First-principles data

ZrGeO$_4$ (I4$_1$/a, tetragonal); rVV10; lattice constant a 4.940 angstrom; lattice parameter c 10.735 angstrom; vs measured: a = 4.866, c = 10.55 Å
rock-salt GdAs; DFT (PBE); lattice constant a 5.899 angstrom; vs measured: a = 5.854 Å
anti-La2O3-type Mg$_3$Sb$_2$; OFR2; lattice constant a 4.529 angstrom; lattice parameter c 7.175 angstrom; vs measured: a = 4.57, c = 7.23 Å (La2O3 type (D5_2))
MAX-phase Ti$_2$GaN; RPBE; lattice constant a 3.033 angstrom; lattice parameter c 13.455 angstrom; vs measured: a = 3, c = 13.3 Å
Heusler Co$_2$MnSi; r2SCAN+D4; lattice constant a 5.569 angstrom; vs measured: a = 5.654 Å
TlBiS$_2$ (R$\bar{3}$m, rhombohedral); revPBE+D3; lattice constant a 4.076 angstrom; lattice parameter c 22.097 angstrom; vs measured: a = 4.1, c = 21.9 Å (x-ray diffraction)
tetragonal LaOCl (P4/nmm); SCAN; lattice constant a 4.102 angstrom; lattice parameter c 6.929 angstrom; vs measured: a = 4.109, c = 6.865 Å (PbFCl type)
CoP$_2$ (P2$_1$/c, monoclinic); hybrid DFT (HSE06); lattice constant a 5.500 angstrom; b-axis length 5.510 angstrom; lattice parameter c 5.557 angstrom; beta 115.64 deg; vs measured: a = 5.55, b = 5.54, c = 5.61 Å (powder, on the paper's own axes)